First-principles data

Compound & Space group & Case & experiment & Functional & Remark & Result \\
\hline
TiAlO3 & R-3 & - & - & GGA-PBEsol & - & DOS spin polarization near EF 97.29 %; maximum spin magnetic moment on a single atom 0.828 μB; energy per atom referenced to the R32 structure -25.86 meV/atom \\
MnFePt2 & Pmmm & - & - & PW91 & not the ground state; doubtful: it includes the strain energy of another functional's geometry & heat of formation -0.31 eV atom⁻¹ \\
CdNi3O4 & Pm-3m & +1% [111] uniaxial strain & - & r²SCAN & doubtful: the gap is so narrow that the bands may be crossed or inverted & calculated band gap Eg 0.12 eV \\
Bi2FeAlO6 & R3 & +3% uniaxial strain along [0001], other dimensions held & - & PW91 & doubtful & directionally averaged hole effective mass (harmonic mean) 4.969 mₑ \\
Mg2Cd3O5 & I-4m2 & - & - & SCAN & doubtful: it includes the strain energy of another functional's geometry & heat of formation -1.86 eV atom⁻¹ \\
hafnium titanate & P63 & - & - & GGA-PBEsol & - & shear modulus (VRH average) 15.56 GPa; aggregate Young's modulus Y (VRH) 44.05 GPa; single-crystal elastic constant C11 109.2 GPa; single-crystal elastic constant C12 77.94 GPa; single-crystal elastic constant C13 74.75 GPa \\
Si2GeO6 & C2 & biaxial ε∥ = +0.8%, (001) plane & - & r²SCAN & - & maximum distance from Ge to its first-shell neighbors 1.738 angstrom; out-of-plane strain normal to (001) -0.288 % \\
InGaO3 & Cm & biaxial ε∥ = +3%, (100) plane & - & GGA-PBE & - & E(ε) − E(0) 10.65 meV/atom; mean biaxial stress (tension positive) 4.298 GPa \\
ScAlO3 & R3c & - & ScAlO3 (Pnma): bulk modulus = 218 GPa (isothermal equation of state from diffraction to 5.2 GPa) & GGA-PBE & - & bulk modulus 179 GPa \\
WSTe & R3m & - & - & PBE+D3(BJ) & - & volumetric mass density 9.244 g/cm³; mean distance to the closest neighbouring atom 2.523 angstrom; lattice parameter a 3.327 angstrom; unit-cell parameter c 19.31 angstrom; average nearest-neighbor distance at the 6-coordinate W site 2.571 angstrom \\
zinc-blende SiGe & - & - & - & GGA-PBEsol & - & V/N 21.2 Å3/atom \\
InGa2AlO6 & R3 & -0.75% [1-100] uniaxial strain & - & LDA & - & lattice parameter a 5.010 angstrom; unit-cell parameter c 13.53 angstrom; volumetric mass density 6.353 g/cm³; mean distance to the closest neighbouring atom 1.917 angstrom; shortest Ga–X distance (X in the first shell) 1.902 angstrom; maximum distance from Ga to its first-shell neighbors 2.107 angstrom \\
La2ScAlO6 & P4/mmm & - & - & r²SCAN & doubtful: two programs disagree under PBEsol & min. optical phonon freq. at Γ (imag. as negative) -90.13 cm^-1 \\
Nb4Se3 & R-3m & - & - & LDA & - & density of states N(E) averaged over approximately EF ± 0.2 eV 0.828 states/eV per atom \\
spinel MgTi2O4 & - & biaxial ε∥ = -2.4%, (001) plane & - & PBE+D2 & - & calculated band gap Eg 0.00 eV \\
Ti5SiN8 & F-43m & - & - & r²SCAN & - & directionally averaged hole effective mass (harmonic mean) 0.682 mₑ \\